DFT results

| formula | symmetry | system | method | result | observed |
|---|---|---|---|---|---|
| Ba3MgO | Pm-3m | - | r2SCAN+rVV10 | atomic volume 35 Å³/atom | - |
| Hg₃Cu₆Sb₄S₁₂ | No. 146 | neutral Cu vacancy (V(Cu)) | DFT-r2SCAN | change in total cell magnetization due to one vacancy 0.00 μ_B | - |
| (401̄) SnMnI₄ surface | No. 12 | - | r2SCAN+rVV10 | surface energy per unit area 0.2 J/m^2 | - |
| (101) GaV surface | No. 123 | - | the study of adsorption in BEEF-vdW (on RPBE's structures) | BEEF-vdW ensemble standard deviation of the COOH adsorption energy 0.21 eV; BEEF-vdW ensemble uncertainty in the adsorption energy difference between COOH and HCOO 0.20 eV; BEEF-vdW ensemble standard deviation of the HCOO adsorption energy 0.28 eV | - |
| FeSrSbO₅ | No. 15 | - | DFT-r2SCAN | net spin moment 0.0 Bohr magnetons per atom | - |
| La₅Sb₄I | No. 71 | - | r2SCAN+rVV10 | bulk elastic modulus 55 GPa | - |
| GaBa₂HP₄O₁₄ | No. 2 | - | DD-r2SCANH with spin-orbit coupling | smallest vertical gap relative to the band gap Eg, both from DD-r2SCANH 0.22 eV | - |
| Sc3Co2Ge3 | Cmcm | - | DFT-r2SCAN | shear modulus G 73 GPa; Young's modulus 181 GPa | - |
| CaFe2O4-type Y₂SrO₄ | - | K atom occupying a Sr lattice site (K(Sr)) | r2SCAN, against HSE06's band edges | defect acceptor level above the valence band edge 0.74 eV; deepest defect level measured from the nearest band edge 0.74 eV | - |
| (111̄) TaSn₇Pb₈Te₁₆ surface | No. 8 | - | r2SCAN+rVV10 | surface energy per unit area 0.4 J/m^2 | - |
| NaYPO₄F | No. 12 | - | DFT-HSE06 | calculated direct gap Eg^dir 7.56 eV; calculated band gap with SOC 7.49 eV; ρ 3.88 g/cc; decomposition energy ΔEd (compound minus competing phases) 4 meV per atom | - |
| (120) Cu₇Ni₄Li surface | No. 2 | nonmagnetic calculation | RPBE | surface energy per unit area 1.3 J/m^2 | - |
| (110) Ni₄Ti₄Ge₇ surface | No. 139 | nonmagnetic calculation | DFT-r2SCAN | surface energy per unit area 1.5 J/m^2 | - |
| Sn₄IrLi | No. 140 | - | r2SCAN+rVV10 | enthalpy of formation -0.3 eV atom⁻¹ | - |
| beta-GaCuO₂ | - | - | DFT-HSE06 | calculated VBM–CBM gap 1.6 eV | optical gap = 1.47 eV (at an unstated temperature, by diffuse reflectance, on a powder) |
| Ti₇InN₈ | No. 225 | - | DFT-r2SCAN | atomic volume 10 Å³/atom | - |